| compound | symmetry | functional | remark | highest phonon wavenumber at q = 0 (without LO–TO splitting) [cm⁻¹] | experiment |
|---|---|---|---|---|---|
| K2SO4 | Pnma | SCAN | without LO-TO splitting | 1172 | highest zone-centre phonon 1146 cm⁻¹ (powder, Raman) |
| AlTa₄C₃ | P6₃/mmc, No. 194 | HSEsol | without LO-TO splitting | 714 | highest zone-centre phonon 685 cm⁻¹ (α, highest Raman-active mode, E1g, Raman spectroscopy) |